crystal  symmetry  case  experiment  method  result
CsAlF4  P4/mmm  -  CsAlF4 (P-62m): volume = 16.12 Å³/atom (diffraction)  r2SCAN0  V/N 14.7 Å^3/atom
TlCo2Te2  I4/mmm  -  -  PBEsol  V/N 21.7 Å^3/atom
KBaMo2O6  F-43m  -  -  r2SCAN+U  calculated smallest valence-to-conduction band separation at the same k-point 1.11 eV
beta-BiF3  -  -  -  r2SCAN  calculated smallest valence-to-conduction band separation at the same k-point 5.41 eV
ytterbium uranium tantalum germanide YbUTa3Ge4  P2_1  NSP calculation  -  r2SCAN  V/N 18.4 Å^3/atom
Ni2NaGeAs  P4/nmm  -  -  r2SCAN+rVV10  net magnetization 0.00 μB/atom
LiV4O4F  I4/mmm  -  -  r2SCAN  net magnetization 0.00 μB/atom
Mn3W2Br12  C2/m  -  -  r2SCAN+U+rVV10  formation energy per atom -0.92 eV atom⁻¹
CsCdGaS3  P2221  -  -  r2SCAN  ρ_calc 3.82 g cm⁻³; energy above the lowest-energy combination of other phases 180 meV per atom
spinel Ni3O4  -  -  -  r2SCAN  V/N 9.5 Å^3/atom
γ-FeSi2  -  -  FeSi2 (β-lebeauite, Cmce): formation enthalpy = -19.4 kcal/mol (298 K)  PBE  formation energy per atom -0.26 eV atom⁻¹
calcium silver ruthenium oxide Ca3AgRuO6  C2  -  -  r2SCAN  formation energy per atom -2.12 eV atom⁻¹
K2NaAgTe2  P-4m2  -  -  HSE06  calculated band-gap energy 2.07 eV
calcium lanthanum fluoride CaLaF5  I4_1md  -  -  r2SCAN  ρ_calc 5.01 g cm⁻³; energy above the lowest-energy combination of other phases 79 meV per atom; crystal binding energy relative to isolated atoms 5.80 eV atom⁻¹
lithium strontium manganese nitride LiSr2MnN4  P2_1  -  -  r2SCAN  ρ_calc 4.30 g cm⁻³; energy above the lowest-energy combination of other phases 61 meV per atom; crystal binding energy relative to isolated atoms 4.19 eV atom⁻¹
TiLiSi2O6  C2/c  -  -  r2SCAN  formation energy per atom -2.97 eV atom⁻¹
scandium zirconium hydride Sc2ZrH6  I4/mmm  -  -  r2SCAN  formation energy per atom -0.72 eV atom⁻¹
Sc-Mn-Co compound ScMnCo4  F-43m  -  -  r2SCAN  net magnetization 1.65 μB/atom
Lu2MgS4  Fd-3m  -  -  r2SCAN  ρ_calc 5.09 g cm⁻³; energy above the lowest-energy combination of other phases -13 meV per atom; crystal binding energy relative to isolated atoms 5.32 eV atom⁻¹
thorium carbide ThC7  P-3m1  NSP calculation  -  r2SCAN+rVV10  V/N 11.7 Å^3/atom
iridium copper hydride IrCu3H6  R-3m  -  -  r2SCAN  formation energy per atom 0.04 eV atom⁻¹
Ra-Ca-Bi compound RaCa2Bi2  P-3m1  -  -  HSE06 with spin-orbit coupling  HSE06 direct–fundamental gap difference including SOC 0.00 eV; spin–orbit lowering of the HSE06 gap Eg 0.45 eV
potassium cobalt oxide KCoO2  Pna2_1  -  -  r2SCAN  largest local moment 2.53 Bohr magnetons; magnetization 0.00 T; energy by which FM order is favored over the best competing order -284 meV per magnetic atom
CuBa2KO2Cl3  P4/mmm  -  -  r2SCAN  V/N 23.2 Å^3/atom